First-principles data

scheelite-type lead molybdate by HSE06 → effective isotropic shear modulus μ 23.4 GPa, polycrystalline Young's modulus E 63.2 GPa, isotropic Poisson ratio ν 0.350, c11 104 GPa, c12 65.3 GPa, c13 50.9 GPa; vs experimental value: shear modulus = 24.45 GPa (298 K, Hill average from single-crystal elastic constants, ultrasonic pulse), Young's modulus = 66 GPa, Poisson's ratio = 0.35, C11 = 109.2 GPa (single crystal), C12 = 61.9 GPa (single crystal), C13 = 50.7 GPa (single crystal, 293 K)
cubic trivanadium silicide by B3LYP → effective isotropic shear modulus μ 45.4 GPa, polycrystalline Young's modulus E 126 GPa, isotropic Poisson ratio ν 0.389, c11 263 GPa, c12 153 GPa, c13 153 GPa; vs experimental value: Young's modulus = 213 GPa (ultrasonic), Poisson's ratio = 0.298, C11 = 287.3 GPa (A15, single crystal, 298 K), C12 = 120.9 GPa (A15, single crystal, 298 K)